Simulation summary

crystal; space group; system; method; volume [Å^3/atom]; measured
L10 AuCu; -; -; optB88-vdW; 15.1; volume = 14.39 Å³/atom (diffraction)
Cu2CdSnSeSTe2; Cm; -; PBEsol+D3(BJ); 24.9; -
Rb2LiMoF6; Fm-3m; -; r2SCAN; 14.4; -
tetragonal strontium molybdate; -; (100) in-plane biaxial strain of +1.5%; r2SCAN; 14.9; unstrained SrMoO4 (I41/a): volume = 14.71 Å³/atom (diffraction)
W4Pt; R-3m; -; r2SCAN+SOC; 15.9; -
Ag2HgGeS3Te; Cm; (001) in-plane biaxial strain of +3%; SevenNet-0 (machine-learned potential); 26.4; -
Ca3Mg2Al; P4/mmm; -; LDA; 27.0; -
lanthanum ditelluride (LaTe2); C2/m; +1.5% uniaxial strain parallel to [100]; MACE-MPA-0 (machine-learned potential); 36.8; unstrained LaTe2 (P4/nmm): volume = 31.74 Å³/atom (diffraction)
TaMoCo6; P-6m2; -; r2SCAN; 11.4; -
HfZrSe2Te2; P2/m; -; rVV10; 28.8; -
V3Au2; I4/mmm; -; HSE06; 14.7; -
tetragonal zirconia; -; -; r2SCAN; 11.3; volume = 11.13 Å³/atom (diffraction)
TiSe2Br2; C2/m; -; vdW-DF-C09; 23.9; -
WRu3Al2; P4/mmm; (100) in-plane biaxial strain of +1%; PET-OMat-S (machine-learned potential); 14.2; -
YNiZn4; R3m; -; r2SCAN; 15.6; -
TaPt2S3Te3; Cm; -; r2SCAN+D3(BJ); 22.9; -
α-SnSe; Pnma; +0.8% uniaxial strain along [100]; LDA; 25.8; unstrained SnSe (Fm-3m): volume = 27.27 Å³/atom (diffraction)
La2Ag2ZnHgGa4; C222; -; HISS; 21.1; -
SnGe2STe2; P3m1; P = 4 GPa; r2SCAN-L; 25.0; -
ZrPdGeSi; Pmn2_1; -; PET-MAD-S 1.6 (machine-learned potential); 16.3; -
Sn4AsI5; C2/m; -; LDA; 34.9; -
CsAgCdTe2; I-4m2; -; mBEEF; 35.4; -
MgAl4; I4/m; -; r2SCAN; 17.1; -
Zr4B2TeSe; P-6m2; -; MACE-MPA-0 (machine-learned potential); 18.4; -